Calculated properties

Compound, Space group, Case, Theory, Remark, Result, observed
FeRuPd2, "P3m1, no. 156", -, SevenNet-l3i5 (machine-learned potential), without LO-TO splitting, ω_max(Γ) 445 1/cm, -
ordered Ba0.5Ca0.5F, "R-3m, no. 166", -, DFT-LDA, -, average volume per atom 24.0 Å³ per atom, -
CsCN, Pmmn, -, HSE06+BSE, -, lowest direct exciton binding energy 3.289 eV; lowest bright exciton energy 3.493 eV; index of refraction n at a wavelength of 589 nm accounting for electron-hole attraction 1.587, -
Ca3BiClBr2, "P4/mmm, no. 123", -, GGA-PBEsol, -, me* 0.38 m₀, -
RbLiRhF6, "P312, no. 149", -, AM05, -, total magnetic moment per atom 0.11 μB per atom, -
Pb2CdS2Se, "C2, no. 5", -, GGA-PBEsol, -, E_form -0.53 eV/atom, -
ScTe, "P6_3/mmc, no. 194", -, SCAN+rVV10, -, average volume per atom 25.2 Å³ per atom, "volume = 24.71 Å³/atom (293 K, diffraction)"
CSe2, P42/mnm, -, HSE06+D3, -, theoretical smallest valence-to-conduction band gap at the same k-point 3.193 eV, -
TaVPt4Ni2, "C222, no. 21", -, PET-OMat-S (machine-learned potential), -, average volume per atom 14.4 Å³ per atom, -
CuAgCdGeSe2Te2, "P1, no. 1", uniaxially strained by +2% along [010], r2SCAN meta-GGA, -, average volume per atom 27.5 Å³ per atom, -
IrRhIn4, "P4/mmm, no. 123", -, SCAN, -, E_form -0.32 eV/atom, -
BeFe2Si, P4/mmm, -, PET-OMat-S (machine-learned potential), -, elastic constant C44 130.0 GPa; νH 0.276; longitudinal sound velocity vl (polycrystalline) 7.346 km/s; aggregate shear-wave velocity VS 4.085 km/s; ΘD (elastic) 633.8 K, -